Pr5Ni6In11 [Cmmm] by DFT-r2SCAN → average volume per atom 21.5 Å3/atom [experimental value: volume = 21.25 Å³/atom (diffraction)]